Calculated properties

Formula, Space group, System, expt., Theory, Remark, Result
Heusler Ni2NbGa, Fm-3m, -, -, DFT (PBE), -, bulk elastic modulus 184 GPa
ZrV4N5, "R-3m, no. 166", -, -, DFT (PBE), -, E_f -1.06 eV/atom
lithium metasilicate, "C2/m, no. 12", -, Li2SiO3 (Cmc21): density = 2.52 g/cm³, r2SCAN meta-GGA, -, crystal density 3.33 g/cm³; formation energy with respect to competing phases 74 meV per atom; cohesive energy 5.38 eV/atom
KMnRhS3, "R-3m, no. 166", -, -, r2SCAN meta-GGA, -, net magnetization μ₀M with unconstrained spin directions 0.00 T; resultant moment per magnetic site with spin orientations relaxed 0.00 μ_B
Na2CaAl6, P-3m1, -, -, r2SCAN meta-GGA, -, crystal density 2.20 g/cm³; cohesive energy 2.96 eV/atom; density of states at the Fermi level 0.547 per eV per atom
TaBeB, "P-6m2, no. 187", -, -, r2SCAN meta-GGA, -, E_f -0.73 eV/atom
ThZr2O6, "C2/c, no. 15", -, -, r2SCAN meta-GGA, -, r2SCAN high-frequency relative permittivity 4.65
Pb8Te7I2, "C2/m, no. 12", -, -, HSE06 hybrid DFT, -, calculated minimum direct band gap 1.40 eV
Mn5Br8, C2/m, -, -, r²SCAN+U, -, atomic volume 28.9 Å^3/atom
Li7Pt2As3, "Imm2, no. 44", -, -, r2SCAN meta-GGA, -, G-modulus 28 GPa; Young modulus 73 GPa
rock-salt lanthanum monosulfide, -, -, "density = 5.61 g/cm³ (cubic, 298 K), cohesive energy = 281.16 kcal/mol", r2SCAN meta-GGA, -, crystal density 5.56 g/cm³; cohesive energy 5.88 eV/atom; density of states at the Fermi level 0.586 per eV per atom
beta-Fe2O(PO4), -, -, -, r2SCAN meta-GGA, -, net magnetic moment μ 0.00 μB/atom
SrCuScTe2Se, "Cmcm, no. 63", -, -, r2SCAN meta-GGA, -, E_f -1.43 eV/atom
perovskite ScVO3, -, -, -, r²SCAN+rVV10, -, crystal density 4.70 g/cm³; formation energy with respect to competing phases 31 meV per atom; cohesive energy 6.82 eV/atom
beta-Mg2P2O7, C2/m, -, -, r2SCAN meta-GGA, -, calculated minimum direct band gap 6.59 eV
RbK3Ni4O8, "Cmm2, no. 35", -, -, r2SCAN meta-GGA, -, calculated bandgap energy 0.70 eV
Na3AgBi2O6, C2, -, -, r2SCAN meta-GGA, -, crystal density 6.90 g/cm³; cohesive energy 3.58 eV/atom
HfTi2Nb4P, "Cmcm, no. 63", no spin, -, r2SCAN meta-GGA, -, atomic volume 17.4 Å^3/atom
BiTeF, "P6_3mc, no. 186", -, -, r2SCAN meta-GGA, -, r2SCAN high-frequency relative permittivity 8.35
spinel manganese dioxide, -, compare: structure, "MnO2 (P42/mnm): volume = 9.21 Å³/atom (diffraction); MnO2 (pyrolusite, P42/mnm): formation enthalpy = -520.03 kJ/mol (298 K)", DFT-LDA, -, volume in the local-density approximation 10.31 Å^3/atom; LDA formation energy -1.792 eV/atom; maximum atomic moment m_max within the LDA 2.40 μ_B
Cs2Ti(TeO3)3, "P6_3/m, no. 176", -, -, r2SCAN meta-GGA, -, r2SCAN high-frequency relative permittivity 3.41
K3Tb(PO4)2, "P2_1/m, no. 11", -, -, r2SCAN meta-GGA, 4f moments left out, net magnetic moment μ 0.00 μB/atom
NaGaGe2O6 clinopyroxene, -, -, -, r2SCAN meta-GGA, -, crystal density 4.87 g/cm³; formation energy with respect to competing phases -6 meV per atom; cohesive energy 4.82 eV/atom
RbLaEuF6, "P-6, no. 174", -, -, r2SCAN meta-GGA, -, E_f -4.03 eV/atom